Computed values

compound, symmetry, case, theory, remark, result, measured
orthorhombic Be₂Si₂P₃As, Fmm2, P1 order with 67% unlike pairs, GGA-PBEsol, -, calculated band-gap energy 0.65 eV, -
cubic PuTl₃, Pm3̄m, -, LDA, doubtful: the result may have an error that comes from the set-up or the analysis, maximum site-projected spin moment 5.262 μB, -
rhombohedral Mg₂GdNi₉, R3̄m, -, GGA-PBEsol, -, density of electronic states g(E) within roughly 0.4 eV on either side of the Fermi level 1.071 states/eV per atom; maximum site-projected spin moment 6.808 μB, -
cubic TaHfW₂, Fm3̄m, -, WC, -, bulk modulus B0 224 GPa, -
SiTe, Cmc21, -0.75% uniaxial strain along [001], HSE, -, calculated band-gap energy 0.87 eV, "unstrained SiTe (amorphous): optical gap = 1.24 eV (mobility edge to mobility edge transition, pump-probe reflectivity)"
cubic Ru₆CoNi, Pm3̄, -, GGA-PBEsol, -, density of electronic states g(E) within roughly 0.2 eV on either side of the Fermi level 1.303 states/eV per atom; spin polarisation near the Fermi level 7.75 %; maximum site-projected spin moment 0.853 μB, -
face-centered cubic Ir, -, -3% biaxial strain in the (110) plane, GGA-PBEsol, -, V/N 13.5 Å³ per atom, unstrained Ir (Fm-3m): volume = 14.15 Å³/atom (diffraction)
monoclinic Hf₂IrSi₂, C2/m, at 6 GPa, MACE-MPA-0 (machine-learned potential), -, V/N 16.0 Å³ per atom, -